r2SCAN gives the (010) surface plane of TiGeO4 in Cmmm (12.9 Å slab) an electron affinity χ of 6.42 eV.

EAM (force field) gives the (110) surface plane of Co3Fe in Pmmm (4.0 Å slab) a surface energy of 1.84 J m⁻².

SevenNet-l3i5+D3(BJ) (machine-learned potential) predicts that GaIn3TeSe3 in P3m1 has a bulk modulus B of 24 GPa.

PBE+D3(BJ) predicts that BiSbSe2Te in R3m has a cell parameter a of 4.171 Å, a unit-cell parameter c of 28.75 Å, a mass per unit volume of 7.085 g/cm³, a mean nearest-neighbour distance of 2.907 Å and an average interlayer spacing of 9.585 Å. Experiment gives it a = 4.16, c = 29.41 Å (powder XRD of crushed crystals).